Simulation summary

Cu2Si [P-62m]
functional: PBEsol
electron-phonon resistivity at 300 K: 16 micro-ohm cm

Zr$_4$B$_2$TeSe [P$\bar{6}$m2, no. 187], using the Zr$_4$C$_2$TeSe cell parameters
functional: PBEsol
electron-phonon resistivity at 300 K: 37 micro-ohm cm

half-Heusler ZnNiSb
functional: PBEsol
electron-phonon resistivity at 300 K: 8 micro-ohm cm

Y$_3$ZnNiCuAl$_3$ [P$\bar{6}$, no. 174]
functional: r²SCAN
electron-phonon resistivity at 300 K: 41 micro-ohm cm

PdNi$_3$Si$_4$ [Amm2, no. 38]
functional: PBEsol
electron-phonon resistivity at 300 K: 12 micro-ohm cm

SrPdGa3 [I4mm], on the lattice of SrPdAl3
functional: PBEsol
electron-phonon resistivity at 300 K: 17 micro-ohm cm

LiCu$_6$In [P$\bar{6}$m2, no. 187]
functional: r²SCAN
electron-phonon resistivity at 300 K: 6 micro-ohm cm

Y3Ir2Pd [P4/mmm]
functional: r²SCAN
electron-phonon resistivity at 300 K: 11 micro-ohm cm

ScPd$_2$Zn$_3$ [P6/mmm, no. 191]
functional: PBEsol
electron-phonon resistivity at 300 K: 15 micro-ohm cm

TaMo [Amm2, no. 38]
functional: r²SCAN
electron-phonon resistivity at 300 K: 10 micro-ohm cm

Ti$_2$NbC$_2$Si [P$\bar{6}$m2, no. 187]
functional: r²SCAN
electron-phonon resistivity at 300 K: 57 micro-ohm cm

Sc2SeTe [R3m]
functional: r²SCAN
electron-phonon resistivity at 300 K: 81 micro-ohm cm

RbAu$_5$ [P6/mmm, no. 191]
functional: r²SCAN
electron-phonon resistivity at 300 K: 15 micro-ohm cm

orthorhombic ruthenium diboride, -0.5% biaxial strain parallel to (010)
functional: PBEsol
electron-phonon resistivity at 300 K: 28 micro-ohm cm
lab value: unstrained RuB2 (orthorhombic layered, puckered boron honeycomb, Pmmn): resistivity 22.5 μΩ cm (315 K, electrical transport)

TaNi [P4/nmm, no. 129]
functional: PBEsol
electron-phonon resistivity at 300 K: 15 micro-ohm cm

ScRhCu$_4$ [F$\bar{4}$3m, no. 216]
functional: PBEsol
electron-phonon resistivity at 300 K: 25 micro-ohm cm

YAlC [Cmcm]
functional: PBEsol
electron-phonon resistivity at 300 K: 20 micro-ohm cm

La$_2$AlSi$_2$ [Immm, no. 71]
functional: r²SCAN
electron-phonon resistivity at 300 K: 58 micro-ohm cm

CaCdAg4 [F-43m]
functional: PBEsol
electron-phonon resistivity at 300 K: 14 micro-ohm cm

Zr2CO [R-3m]
functional: PBEsol
electron-phonon resistivity at 300 K: 15 micro-ohm cm

Zr$_6$C$_3$N$_2$ [C2/m, no. 12]
functional: PBEsol
electron-phonon resistivity at 300 K: 20 micro-ohm cm

PtGe2 [Fm-3m]
functional: r²SCAN
remark: doubtful: two programs disagree under PBEsol
electron-phonon resistivity at 300 K: 21 micro-ohm cm
lab value: PtGe2 (Pnnm): resistivity 28.2 μΩ cm

hexagonal close-packed lutetium, +3% biaxial strain parallel to (11$\bar{2}$0), zero out-of-plane strain
functional: PBEsol
electron-phonon resistivity at 300 K: 44 micro-ohm cm
lab value: unstrained Lu (hexagonal, P63/mmc): resistivity 58.2 μΩ cm (290 to 300 K)

YAuInGa$_4$ [P4/mmm, no. 123]
functional: r²SCAN
electron-phonon resistivity at 300 K: 23 micro-ohm cm

WRu$_2$ [P6$_3$/mmc, no. 194]
functional: PBEsol
electron-phonon resistivity at 300 K: 16 micro-ohm cm

ZrZn$_2$Si [P4/mmm, no. 123], using the TiZn$_2$Si cell parameters
functional: PBEsol
electron-phonon resistivity at 300 K: 6 micro-ohm cm

molybdenum diphosphide [C2/m, no. 12]
functional: r²SCAN
electron-phonon resistivity at 300 K: 50 micro-ohm cm
lab value: MoP2 (orthorhombic Cmc21): resistivity 25.78 μΩ cm (single crystal, 300 K, four-probe resistivity)

Ta2V4C3 [P3m1]
functional: PBEsol
remark: doubtful
electron-phonon resistivity at 300 K: 35 micro-ohm cm

LuRuIn$_5$ [P4/mmm, no. 123], using the LaRuIn$_5$ cell parameters
functional: r²SCAN
electron-phonon resistivity at 300 K: 27 micro-ohm cm

W$_2$AlSi$_3$ [P4mm, no. 99]
functional: r²SCAN
electron-phonon resistivity at 300 K: 24 micro-ohm cm

Cu$_2$AgSn$_2$ [P$\bar{3}$m1, no. 164]
functional: r²SCAN
electron-phonon resistivity at 300 K: 14 micro-ohm cm

NbW3CN3 [P3m1]
functional: PBEsol
electron-phonon resistivity at 300 K: 38 micro-ohm cm